DFT results

When Sc3GaO6 [R3] (at 5 GPa) is calculated with PBE0, the calculated band gap E_g is 6.8 eV.
We ran DFT-PBEsol on CuAl₂B₆ [C2/m] and found that its V/N is 8 A^3/atom.
We ran rev-vdW-DF2 on PtNiSi₂ [P4mm] (uniaxial [100] strain of +2%) and found that its V/N is 13 A^3/atom.
When ScInBi2O6 [R3] is calculated with DFT-PBE, the crystal density is 7.686 g/cm³, the ⟨d_NN⟩ is 2.153 Å, the lattice constant a is 5.841 Å, the lattice parameter c is 14.78 Å and the mean distance d_avg of the 6 nearest atoms from the Bi site is 2.420 Å.
We ran DFT-PBE on MoSiC₂ [P3m1] ((0001) biaxial strain, ε = +1.5%) and found that its N(E) within ~0.2 eV of E_F is 0.451 states/eV per atom, its energy difference ΔE with respect to the unstrained lattice is 5.955 meV/atom and its mean in-plane stress σ_∥ (positive = tensile) is 5.470 GPa.
We ran SevenNet-0 (machine-learned potential) on La₂Fe₃AuSi₄ [P4̄m2] (remark: not the ground state) and found that its bulk modulus B is 112 GPa.
When Ti₆AlSiC₄ [P6̄m2] is calculated with optB88-vdW, the formation enthalpy is -0.9 eV/atom.
We ran rev-vdW-DF2 on Ge₂Ga₂Te₅ [P3̄m1] and found that its lattice constant a is 4.122 Å, its lattice parameter c is 16.61 Å, its crystal density is 6.268 g/cm³, its ⟨d_NN⟩ is 2.841 Å, its shortest Ga nearest-neighbour distance is 2.747 Å and its distance from Ga to its farthest first-shell neighbor is 3.092 Å.
We ran DFT-PBE on TmCoGa3 [Cmcm] and found that its formation enthalpy is -0.5 eV/atom.
We ran DFT-PBEsol on Mn₂GeMoO₇ [Cm] ((001) biaxial strain, ε = -1%) and found that its lattice constant a is 6.460 Å, its b lattice parameter is 8.639 Å, its lattice parameter c is 5.121 Å, its crystal density is 4.638 g/cm³, its ⟨d_NN⟩ is 1.823 Å and its shortest Ge nearest-neighbour distance is 1.752 Å.
When Mg₂LaPd₉ [R3̄m] is calculated with DFT-PBEsol, the N(E) within ~0.4 eV of E_F is 0.648 states/eV per atom.
When Cd₄SSeTe₂ [P3m1] is calculated with DFT (r2SCAN), the V/N is 31 A^3/atom.
We ran SevenNet-0 (machine-learned potential) on IrPd₃GeSi₃ [Pm] and found that its bulk modulus B is 115 GPa.
When Fe₂CoNi [P4/mmm] is calculated with WC (remark: doubtful: it includes the strain energy of another functional's geometry), the formation enthalpy is 0.0 eV/atom.
We ran MACE-MPA-0 (machine-learned potential) on Ga4P2AsSb [R3m] (on the lattice of In4P2AsSb) (remark: without LO-TO splitting) and found that its ω_max(Γ) is 271 cm-1.
We ran PBE+D3(BJ) on WMoS₃Te [P3m1] ((0001) biaxial strain, ε = +1.5%) and found that its ε_⊥ (normal to the (0001) plane) is -0.658 %.
When Li2CuAl3O6 [C2/m] is calculated with DFT-PBE, the V/N is 9 A^3/atom.
When zinc-blende CuCl ((110) biaxial strain, ε = +1.5%) is calculated with MS2, the energy difference ΔE with respect to the unstrained lattice is 1.003 meV/atom and the mean in-plane stress σ_∥ (positive = tensile) is 0.661 GPa.
When In₂GaAs₃ [P3m1] is calculated with DFT-PBE, the bulk modulus B is 51 GPa.
We ran r2SCAN+SOC on ScF₃ [Pm3̄m] and found that its V/N is 17 A^3/atom. Experimentally, ScF3 (Pm-3m) has a volume of 16.15 Å³/atom (300 K, diffraction).
We ran DFT-PBE on LiCuInS₃ [Imm2] (at 3 GPa) and found that its V/N is 18 A^3/atom.
We ran PET-OMat-S+D3(BJ) (machine-learned potential) on LiGaSe₂ [Ama2] and found that its Voigt–Reuss–Hill shear modulus is 17.11 GPa, its E_VRH is 44.89 GPa, its highest Γ-point phonon frequency of the simulation cell is 471.7 cm-1, its E − E(I4̄2d ordering) is 51.16 meV/atom, its ν_VRH is 0.312 and its speed of sound (longitudinal, polycrystalline) is 3.821 km/s.
We ran HSE06@PBE on W₂MoO₉ [Cmmm] (uniaxial [010] strain of +1.5%) and found that its calculated direct band gap is 2.518 eV.
We ran revPBE on a two-dimensional (2D) nanosheet of TiSSe (uniaxial ΔL/L_0 = -2.4% along the in-plane direction orthogonal to a shortest lattice vector) and found that its N(E) within ~0.2 eV of E_F is 0.175 states/eV per atom, its energy difference ΔE with respect to the unstrained lattice is 4.383 meV/atom and its uniaxial stress (tension positive) is -1.655 N/m.